Computed values

Task: estimate the HSE06 hybrid DFT result for LaRu2GeP in I4mm.
Answer: volume 17.6 A^3/atom

Q: What does HSE06 hybrid DFT give for CdAl in P-3m1, no. 164 (4/4 superlattice)?
A: The volume is 20.0 A^3/atom.

Q: What does r2SCAN meta-GGA give for MgCaSeS in Amm2, no. 38 (-3.6% uniaxial deformation along [010])?
A: The volume is 23.4 A^3/atom.

Task: estimate the MS1 result for BaSb₂O₆ in P4/mmm, no. 123 (under biaxial strain of +1% in the (001) plane).
Answer: volume 14.5 A^3/atom
Measurements on unstrained BaSb2O6 (P-31m) find a volume of 15.59 Å³/atom (294 K, diffraction).

Task: estimate the CHGNet 0.3.0 (machine-learned potential) result for ordered PbSbO₂Br₀.₅Cl₀.₅ in Amm2, no. 38 (+0.8% uniaxial deformation along [001]) (remark: doubtful: it relaxed to a cell whose proportions differ from the given one's by over 8%).
Answer: volume 21.3 A^3/atom

Task: estimate the PET-MAD-S 1.6 (machine-learned potential) result for ZnSiN2 in I-42d (+3% biaxial strain in the (110) plane).
Answer: volume 10.7 A^3/atom

Task: estimate the r2SCAN meta-GGA result for ordered Mg₀.₂₅Cd₀.₇₅Se₀.₅Te₀.₅ in Cmm2, no. 35.
Answer: volume 31.4 A^3/atom

Task: estimate the r2SCAN meta-GGA result for Zn₂Hg₂BeSe₅ in I-4m2, no. 119.
Answer: volume 24.0 A^3/atom

Q: What does DFT-LDA give for InB₃Sb₂As₂ in R3m, no. 160?
A: The volume is 18.6 A^3/atom.

Task: estimate the HSE06 hybrid DFT result for Ga₅IrY in P4/mmm, no. 123.
Answer: volume 18.2 A^3/atom

Q: What does r2SCAN+D4 give for Mg₂BaP₂O₈ in P-3, no. 147?
A: The volume is 15.2 A^3/atom.

Q: What does r2SCAN meta-GGA give for ordered W₀.₅Mo₀.₅Ge₂ in C2/m, no. 12?
A: The volume is 15.0 A^3/atom.